Within HSE06, AlNi<sub>2</sub>Nb in No. 123 is found to have a ΔE<sub>f</sub> of -0.43 eV atom⁻¹. Y<sub>2</sub>C<sub>3</sub>N<sub>6</sub> in No. 12 was studied in PET-OMAD-S (machine-learned potential), where its frequency of the lowest Γ-point optical mode (negative values denote imaginary frequencies) equals 106.8 1/cm. Within PBEsol, AlGaCu in No. 216 is found to have an elastic Debye temperature θ<sub>D</sub> of 384.6 K. HfSe in No. 194 was studied in HSE06, where its DOS near E<sub>F</sub> (about ±0.2 eV) equals 0.258 states/eV per atom and its avg. Fermi velocity v<sub>F</sub> equals 4.969 10⁵ m/s. Within PET-OMAD-S (machine-learned potential), ZnRhMg in No. 38 (+3% biaxial strain in the (100) plane) is found to have a frequency of the lowest Γ-point optical mode (negative values denote imaginary frequencies) of 81.04 1/cm. SnMg<sub>3</sub>S<sub>2</sub>Te<sub>2</sub> in No. 156 (at 6 GPa) was studied in HSE06, where its theoretical VBM–CBM gap equals 1.00 eV. β-cobalt monoaluminide (+1.2% shear strain between [110] and [001]) was studied in GW (G0W0@PBEsol), where its DOS near E<sub>F</sub> (about ±0.2 eV) equals 0.412 states/eV per atom and its avg. Fermi velocity v<sub>F</sub> equals 2.523 10⁵ m/s. Sr<sub>3</sub>Ba<sub>3</sub>As<sub>2</sub>PBr<sub>3</sub> in No. 8 was studied in r²SCAN, where its calculated density equals 4.257 g/cm³, its mean nearest-neighbor separation equals 3.167 Å, its a equals 8.030 Å, its b lattice parameter equals 13.91 Å, its unit-cell edge length c equals 8.108 Å and its angle between the a and c axes of the conventional cell equals 109.3 deg. rhombohedral lanthanum aluminium oxide (+1.6% uniaxial strain along [0001]) was studied in r²SCAN, where its strain-induced change in total energy equals 3.319 meV atom⁻¹ and its uniaxial stress (+ tensile, − compressive) equals 6.041 GPa. Zn<sub>3</sub>Mg<sub>3</sub>S<sub>2</sub>Se<sub>2</sub>Te<sub>2</sub> in No. 5 was studied in HSE06, where its average volume per atom equals 25.5 A^3/atom. Sr<sub>2</sub>H<sub>3</sub>Br in No. 164 was studied in PBEsol, where its effective mass of electrons equals 0.49 m_0. Within HSE06, antiperovskite PbSr<sub>3</sub>O in No. 221 (-1% biaxial strain in the (110) plane) is found to have an average volume per atom of 27.2 A^3/atom. In experiments on unstrained PbSr3O (Pm-3m), the volume is 27.32 Å³/atom (diffraction).